Calculated properties

| compound | space group | system | theory | result | expt. |
|---|---|---|---|---|---|
| Ir11Zn6B5 | Pmm2 | - | time-dependent r2SCAN | position of the main maximum of −Im(1/ε) in TD-DFT 27.9 eV | - |
| Cu2MgSnTe4 | I-42m | - | Meep, on r2SCAN with the gap of HSE06 | efficiency of one zone of a flat lens at a wavelength of 532 nm 14 % | - |
| yttrium orthoborate | Cmcm | (310) facet | r2SCAN meta-GGA | surface energy 0.91 J m⁻² | - |
| calcium diazide | Fddd | wavelength: 589 | HSE06 with independent particles | optical absorption coefficient at 589 nm (HSE06 bands) 0 per μm; independent-particle optical dielectric constant from the HSE06 band structure 3.49; constringence from HSE06 hybrid-functional bands 26.2 | - |
| Cu4Ni2P6Sr3 | Immm | - | r2SCAN with the coupling to phonons | Sommerfeld coefficient γ (r2SCAN, SOC-corrected where applicable) 17.45 mJ/(mol K²) | - |
| RhSiV6 | Pm-3 | gap: HSE06 | Meep, on r2SCAN+rVV10 | mask-induced best-focus difference between two pitches 10.8 nm; dense-line contrast of the mask 92.5 % | - |
| N3O2Zr8 | C2/m | - | r2SCAN meta-GGA | resistivity ρ at 300 K 80.7 uOhm cm | - |
| chalcopyrite lithium selenoindate | I-42d | - | HSE06 hybrid DFT | calculated direct gap E_g^dir 2.58 eV; calculated SOC-corrected band gap 2.46 eV; density ρ 4.41 g/cc; energy above the lowest-energy combination of other phases -83 meV/atom | LiInSe2 (Pna21): band gap 2.8 eV (295 K, optical absorption); LiInSe2 (orthorhombic, Pna21): band gap 2.86 eV (direct), density 4.47 g/cm³ |
| ScHfSb | P4/nmm | - | r2SCAN meta-GGA | root mean square Fermi velocity 3.49 10⁵ m/s; unscreened plasma frequency along a 3.94 eV; ω_p,b 3.94 eV; ω_p,c 2.09 eV | - |
| C3Mo2Ta2 | C2/m | - | r2SCAN meta-GGA | calculated E_g 0.00 eV | - |
| AgBSe2 | I-42d | - | HSE06 hybrid DFT | calculated E_g 2.62 eV | - |
| fcc copper | - | - | Meep, on r2SCAN+rVV10 | wire-grid PER at 193 nm 10.3 dB; wire grid polarizer transmission (193 nm) 24 % | - |
| CuNbTe2 | P2_1/m | - | r2SCAN, with a core hole | average Te 3d5/2 binding energy (core-hole method) 572.75 eV; site-to-site spread in Te 3d5/2 binding energy (max − min) 0.45 eV | - |
| GaCrF6 | R-3 | - | r2SCAN+U | K_0 43 GPa | - |
| Ag2In2S5Zn | C222_1 | temperature: 900, bands: hse06, carriers: holes, doping: 19 | perturbation theory (r2SCAN) | electronic relative permittivity ε_el provided to AMSET 6.4 | - |
| molybdenum(III) fluoride | R-3c | - | r2SCAN meta-GGA | net magnetization 0.00 μ_B/atom | - |
| CuO6Se2Sr | C2/c | - | r2SCAN+U | enthalpy of formation -1.52 eV atom⁻¹ | - |
| Nb3Ta4 | R-3m | - | r2SCAN+D4 | K_0 193 GPa | - |
| barium indium niobate | Fm-3m | - | r2SCAN meta-GGA | volume per atom 14.3 Å³ per atom | - |
| Li4Ca3Si2N6 | C2/m | - | r2SCAN with the gap of HSE06, with independent particles | maximum principal index of refraction at λ = 532 nm 2.21 | - |
| SrAgBi | P63/mmc | - | r2SCAN meta-GGA | shear modulus 25 GPa; elastic modulus (E) 63 GPa | - |
| AsGaLa2 | Cmcm | - | r2SCAN meta-GGA | lowest Drude plasma frequency in any crystal direction 0.59 eV; largest principal value of the plasma frequency tensor 2.75 eV; unscreened plasma frequency along a 2.45 eV; ω_p,b 0.59 eV; ω_p,c 2.75 eV; root mean square Fermi velocity 3.34 10⁵ m/s | - |
| CuIn5S8 | F-43m | - | HSE06, on the structure from r2SCAN+rVV10 | ε_∞ (HSE06) 6.72 | - |
| Cu5Li7Mn12O32 | R3 | - | r2SCAN+U | density ρ 4.69 g/cc; energy above the lowest-energy combination of other phases 18 meV/atom; Fermi-level density of states 0.20 per eV per atom | - |